| formula | system | method | result | experimental value |
|---|---|---|---|---|
| Rh2O3(II)-type In2O3 | (100) slab, d_slab = 8.0 Å | PBE | ionization potential (IP) 5.86 eV | In2O3 (Ia-3): ionisation energy = 8.15 eV |
| delta-GaSe | - | HSE06@PBE | computed E_gap 1.54 eV | GaSe (P63mc): band gap = 2.3 eV (film, 3 layers, 77 K, scanning tunnelling spectroscopy) |